Calculated properties

VCo5Ga6 (Immm) / r²SCAN / DOS within ~0.4 eV of E_F 0.449 states/eV per atom / DOS spin polarization near E_F 9.68 % / largest local magnetic moment (spin contribution) 1.684 Bohr magnetons
HfFe4Zr (F-43m) / PBEsol+DMFT / maximum dynamically screened moment of a d shell in the paramagnetic state 0.984 Bohr magnetons / max. instantaneous d moment 2.049 Bohr magnetons / quasiparticle mass enhancement 2.231
Bi₂SnHf₆ (P6̄2m) / PBEsol / second-order elastic constant C33 155.8 GPa / second-order elastic constant C44 45.46 GPa / Poisson's ratio from the Hill-averaged bulk and shear moduli 0.358 / longitudinal sound speed in the polycrystalline material 3.539 km/s / isotropic aggregate V_S 1.662 km/s / Debye temperature Θ_D from the average sound velocity 197.9 K
copper pyrophosphate (P2₁/c) / r²SCAN / largest local magnetic moment (spin contribution) 0.727 Bohr magnetons
beta-iron disilicide, (100) in-plane biaxial strain of +3% / PBEsol / directional harmonic mean hole mass ⟨1/m_h*⟩⁻¹ 0.266 mₑ / ΔE vs. the undeformed cell 30.29 meV atom⁻¹ / mean in-plane stress (negative in compression) 12.58 GPa; vs expt.: unstrained FeSi2 (Cmce): hole mass = 0.9 m_e (multi-band fit to Udono's measured conductivity)
RhCu2Al4 (Cmmm), +2% biaxial strain in the (001) plane / PET-OMat-S (machine-learned potential) / V/N 15 Å³ per atom
gallium dibromide (C2/m) / r²SCAN+rVV10 / G_VRH 8.96 GPa / VRH Young's modulus 22.56 GPa / energy relative to the Cm phase -46.51 meV atom⁻¹ / Poisson's ratio from the Hill-averaged bulk and shear moduli 0.258
Li₂CoMn (P4/mmm) / RPA@PBEsol (remark: doubtful: it includes the strain energy of another functional's geometry) / ΔH_f 0.3 eV per atom